hexagonal Mn₃ZnGe₂ (P6/mmm, hexagonal) / PBEsol / volume: 14.4 Å³ per atom
monoclinic NiWO₄ (P2/c, monoclinic), up-down-up-down spin configuration / HSE06 / largest spin moment on one atom: 1.696 μB / energy relative to the parallel start: -1.717 meV per Ni atom [experimental value: NiWO4 (P2/c): ordered moment = 2.25 μB (for Ni, by neutron diffraction, on a single crystal)]